First-principles data

Experimentally, TbIr2Si2 (I4/mmm) has a volume of 16.22 Å³/atom (diffraction). When ThCr2Si2-type TbIr2Si2 is calculated with r2SCAN meta-GGA, the volume is 16.4 Å³ per atom.
When Nd3ReO7 [Cmcm, #63] is calculated with HSE06 hybrid DFT (remark: 4f moments left out), the magnitude of the largest Re magnetic moment within atomic spheres is 0.90 Bohr magnetons.
We ran r2SCAN meta-GGA on Ag3ZnIn [P-1, #2] and found that its Bader volume averaged over Ag sites is 18.3 Å3, its Bader volume averaged over Zn sites is 14.2 Å3 and its Bader volume averaged over In sites is 19.3 Å3.
When PCl5 [C2/m, #12] is calculated with HSE06 hybrid DFT, the calculated bandgap is 3.14 eV.
We ran r2SCAN meta-GGA on Y2Mg3Au2 [C2/m] and found that its Y 4d partial density of states at the Fermi level per eV per Y atom is 0.95 and its Au 5d partial density of states at the Fermi level per eV per Au atom is 0.053.
When RbNa6BiO6 [R-3m, #166] is calculated with r2SCAN meta-GGA, the Na quadrupolar coupling magnitude is 4.66 MHz, the max. NQR freq. (Na) is 2.63 MHz, the EFG tensor eigenvalue Vzz for Bi is 3.16 ×10²¹ V/m², the asymmetry parameter of the electric field gradient at Bi is 0.00, the Bi quadrupolar coupling magnitude is 32.2 MHz and the max. NQR freq. (Bi) is 5.37 MHz.
We ran r²SCAN+U on CoV5O12 [P1, #1] and found that its formation energy relative to the convex hull is 43 meV atom⁻¹ and its crystallographic density Dx is 3.49 g cm⁻³.
We ran HSE06 hybrid DFT on AuSe4S2Cl2 [P-1, #2] and found that its calculated minimum vertical gap between the valence and conduction bands is 1.17 eV and its calculated fundamental gap including spin–orbit effects is 1.04 eV.
When LuTiSi [P4/nmm, #129] is calculated with r2SCAN meta-GGA, the mean Bader effective charge QB of Lu is 1.47 e, the mean Bader effective charge QB of Ti is 0.82 e and the mean Bader effective charge QB of Si is -2.29 e.
We ran r2SCAN meta-GGA on Ta4Cr3 [P6/mmm] and found that its mean Bader effective charge QB of Ta is 0.26 e and its mean Bader effective charge QB of Cr is -0.35 e.
When CaLa3Y2Se6 [C2/m] is calculated with r²SCAN+rVV10, the absorptive part of the interband relative permittivity at 0.5 eV is 43, the absorptive part of the interband relative permittivity at 0.75 eV is 9.5, the absorptive part of the interband relative permittivity at 1 eV is 3.7, the absorptive part of the interband relative permittivity at 1.25 eV is 2.2, the absorptive part of the interband relative permittivity at 1.5 eV is 1.8 and the absorptive part of the interband relative permittivity at 2 eV is 3.0.
We ran r2SCAN meta-GGA on ZrTi3Au4 [P4mm] and found that its Zr 4d electron count per atom (filled states) is 3.2, its Zr 4d-band center vs. EF (occupied states) is -2.12 eV, its Ti 3d electron count per atom (filled states) is 2.9, its Ti 3d-band center vs. EF (occupied states) is -1.47 eV, its Au 5d electron count per atom (filled states) is 9.6 and its Au 5d-band center vs. EF (occupied states) is -5.15 eV.